Simulation summary

MACE-MPA-0 (machine-learned potential) run on TiO₂ (space group Fd-3m, cubic), under biaxial strain of -2.4% in the (001) plane finished: mean atomic volume = 24.6 A^3/atom; vs experiment: unstrained TiO2 (P42/mnm): volume = 10.38 Å³/atom (diffraction)
PET-OMat-S (machine-learned potential) run on Ta₂Nb₄CN₂ (space group C2, monoclinic), +1% [001] uniaxial strain finished: mean atomic volume = 13.9 A^3/atom
MEAM (force field) run on Co₃Pd (space group Imm2, orthorhombic), -2% [100] uniaxial strain finished: mean atomic volume = 12.3 A^3/atom
rev-vdW-DF2 run on SnPb₄STe₄ (space group R3m, rhombohedral) finished: mean atomic volume = 32.3 A^3/atom
rev-vdW-DF2 run on NiBr₂ (space group P-3m1, trigonal), 1T-type starting structure, octahedral coordination finished: mean atomic volume = 23.1 A^3/atom; vs experiment: NiBr2 (R-3m): volume = 24.21 Å³/atom (diffraction)
GGA-PBE run on In₂Ga₂AlP₅ (space group R3m, rhombohedral) finished: mean atomic volume = 23.1 A^3/atom
PET-MAD-S 1.6 (machine-learned potential) run on Al₃GaN₄ (space group Pm, monoclinic) finished: mean atomic volume = 10.7 A^3/atom
GGA-PBEsol run on CoNiSi4 (space group R-3m), at 2.5 GPa finished: mean atomic volume = 12.5 A^3/atom
DFT-LDA run on HfZr₂N₃ (space group P-3m1, trigonal) finished: mean atomic volume = 11.4 A^3/atom
SevenNet-0 (machine-learned potential) run on PbCdTe₂ (space group I4/mcm, tetragonal), under an applied pressure of 3 GPa finished: mean atomic volume = 29.1 A^3/atom
MACE-MPA-0 (machine-learned potential) run on kotulskite (PdTe) finished: mean atomic volume = 22.4 A^3/atom; vs experiment: volume = 21.17 Å³/atom (diffraction)
GGA-PBE run on orthorhombic LaGaO₃ finished: mean atomic volume = 12.3 A^3/atom; vs experiment: volume = 11.78 Å³/atom (diffraction)
SevenNet-0 (machine-learned potential) run on galena (PbS) finished: mean atomic volume = 27.1 A^3/atom; vs experiment: volume = 25.86 Å³/atom (120 K, diffraction)
optB88-vdW run on CsKHCl (space group P4mm), +2.4% uniaxial strain along [001] finished: mean atomic volume = 33.5 A^3/atom
MACE-MPA-0 (machine-learned potential) run on Sc₂InGaAl₂N₆ (space group C2, monoclinic), under an applied pressure of 8 GPa finished: mean atomic volume = 10.1 A^3/atom
GGA-PBE run on Sm₂Cr₁₅Ga₂C₃ (space group R-3m, rhombohedral) finished: mean atomic volume = 12.8 A^3/atom
PET-OMAD-S (machine-learned potential) run on Na₆CTe (space group Pmmm, orthorhombic) finished: mean atomic volume = 31.7 A^3/atom
EAM (force field) run on CoAgAl (space group P3m1, trigonal), under biaxial strain of +2.4% in the (0001) plane finished: mean atomic volume = 15.3 A^3/atom
PET-OMat-S+D3(BJ) (machine-learned potential) run on HfPtSi (space group Pnma, orthorhombic), +3% [001] uniaxial strain finished: mean atomic volume = 15.9 A^3/atom; vs experiment: unstrained HfPtSi (Pnma): volume = 15.91 Å³/atom (diffraction)
SCC-DFTB (tight binding) run on Ag (space group Fm-3m, cubic) finished: mean atomic volume = 19.3 A^3/atom; vs experiment: volume = 16.87 Å³/atom (diffraction)
DFT-LDA run on tetragonal perovskite BaTiO₃, -1% [100] uniaxial strain finished: mean atomic volume = 12.3 A^3/atom; vs experiment: unstrained BaTiO3 (P4mm): volume = 12.86 Å³/atom (diffraction)
GGA-PBEsol run on Y3Sc2InP6 (space group P3m1) finished: mean atomic volume = 20.4 A^3/atom
PET-MAD-S 1.6+D3(BJ) (machine-learned potential) run on 4H-CdBr₂ finished: mean atomic volume = 28.7 A^3/atom
r²SCAN run on MoSiAs (space group P4/nmm) finished: mean atomic volume = 15.4 A^3/atom
r²SCAN run on NbW₂Mo₃ (space group C2/m, monoclinic), under biaxial strain of +0.8% in the (010) plane finished: mean atomic volume = 16.2 A^3/atom
GGA-PBEsol run on AgCuSn₂ (space group P3m1, trigonal) finished: mean atomic volume = 20.2 A^3/atom
PET-OMat-S+D3(BJ) (machine-learned potential) run on ZnZrI₆ (space group R3, rhombohedral) finished: mean atomic volume = 36.4 A^3/atom
PET-OMat-S (machine-learned potential) run on ZnGe₄S₅ (space group I4/mmm, tetragonal) finished: mean atomic volume = 20.0 A^3/atom
GGA-PBEsol run on InGaAl₂O₆ (space group R3, rhombohedral), under an applied pressure of 4 GPa finished: mean atomic volume = 9.6 A^3/atom
GFN1-xTB (tight binding) run on In₅AlN₆ (space group Pmm2, orthorhombic) finished: mean atomic volume = 16.4 A^3/atom
GGA-PBEsol run on B2 ScRu (space group Pm-3m), at 12 GPa finished: mean atomic volume = 14.9 A^3/atom; vs experiment: ScRu (Pm-3m) at ambient pressure: volume = 16.43 Å³/atom (diffraction)
GGA-PBE run on CoAuIn2 (space group Cmmm), +3% biaxial strain in the (100) plane finished: mean atomic volume = 21.4 A^3/atom